First-principles data

Cd₂ZnGe [F4̄3m] was studied in PET-OMat-S (machine-learned potential), where its V/N equals 20.6 Å³/atom. blue gold (AuIn₂) was studied in LDA, where its V/N equals 22.9 Å³/atom. When it is measured, the volume is 22.91 Å³/atom (diffraction). hexagonal zinc telluride [P6₃mc] was studied in PET-MAD-S 1.6 (machine-learned potential), where its V/N equals 28.5 Å³/atom. In experiments on it, the volume is 27.59 Å³/atom (diffraction). cubic boron arsenide [F4̄3m] (P = 9 GPa) was studied in GGA-PBE, where its V/N equals 13.2 Å³/atom. Experimentally, BAs (F-43m) at ambient pressure has a volume of 13.63 Å³/atom (diffraction). NaO3Br [R3m] was studied in r²SCAN, where its V/N equals 15.7 Å³/atom. Experiment gives NaO3Br (P213) a volume of 15.09 Å³/atom (diffraction). Within r²SCAN, B19 MoIr is found to have a V/N of 14.7 Å³/atom. Measurements on MoIr (Pmma) find a volume of 14.64 Å³/atom (diffraction). KLaO2 [R-3m] was studied in LAK, where its V/N equals 18.9 Å³/atom. As measured, it has a volume of 18.49 Å³/atom (diffraction). Within PET-OMAD-S (machine-learned potential), alpha-zirconium (P = 4 GPa) is found to have a V/N of 21.5 Å³/atom. Measurements on Zr (P63/mmc) at ambient pressure find a volume of 23.28 Å³/atom (diffraction). alpha-magnesium bismuthide was studied in PET-OMAD-S (machine-learned potential), where its V/N equals 27.6 Å³/atom. Within revPBE, rhombohedral KO₃Nb is found to have a V/N of 13.8 Å³/atom. When KO3Nb (P4mm) is measured, the volume is 12.98 Å³/atom (diffraction). calcite (calcium carbonate) (+1.6% (0001) biaxial strain) was studied in GGA-PBEsol, where its V/N equals 12.3 Å³/atom. Experiment gives unstrained CaCO3 (R-3c) a volume of 12.24 Å³/atom (diffraction). Within r²SCAN+D4, zinc-blende AlP [F-43m] (+1.6% uniaxial strain along [001]) is found to have a V/N of 20.4 Å³/atom. TaW₃ [Cmmm] was studied in rev-vdW-DF2, where its V/N equals 16.3 Å³/atom. body-centered cubic sodium was studied in r²SCAN, where its V/N equals 37.7 Å³/atom. When Na (Im-3m) is measured, the volume is 39.49 Å³/atom (293 K, diffraction). ordered AlP₀.₅Sb₀.₅ [P4̄m2] (uniaxial strain ε = +1.2% along [110]) was studied in LDA, where its V/N equals 24.0 Å³/atom. Within PET-OMat-S (machine-learned potential), SrSnGe [P6̄m2] is found to have a V/N of 30.5 Å³/atom. Within PET-MAD-S 1.6 (machine-learned potential), calcium oxide (+3.6% (001) biaxial strain) is found to have a V/N of 14.6 Å³/atom. Measurements on unstrained CaO (Fm-3m) find a volume of 13.95 Å³/atom (298 K, diffraction). Within GGA-PBE, CuRhO₂ [R3̄m] is found to have a V/N of 10.5 Å³/atom. In experiments on it, the volume is 11.71 Å³/atom (diffraction). Within AM05, scandium bromide [Pm3̄m] is found to have a V/N of 36.3 Å³/atom. Heusler ScNi₂Sn was studied in GGA-PBEsol, where its V/N equals 14.7 Å³/atom. Experiment gives ScNi2Sn (Fm-3m) a volume of 15.10 Å³/atom (diffraction). Within GGA-PBE, rock-salt scandium monosulfide [Fm3̄m] (P = 5 GPa) is found to have a V/N of 16.9 Å³/atom. Experiment gives ScS (Fm-3m) at ambient pressure a volume of 17.23 Å³/atom (diffraction). Within PET-OMAD-S (machine-learned potential), hcp rhenium is found to have a V/N of 14.6 Å³/atom. Experimentally, it has a volume of 14.71 Å³/atom (diffraction). Within PBEsol+D3(BJ), HgAl₂S₄ [I4̄] is found to have a V/N of 21.0 Å³/atom. In experiments on it, the volume is 22.07 Å³/atom (diffraction). CaZnO2 [I41/amd] was studied in SevenNet-0 (machine-learned potential), where its V/N equals 12.2 Å³/atom.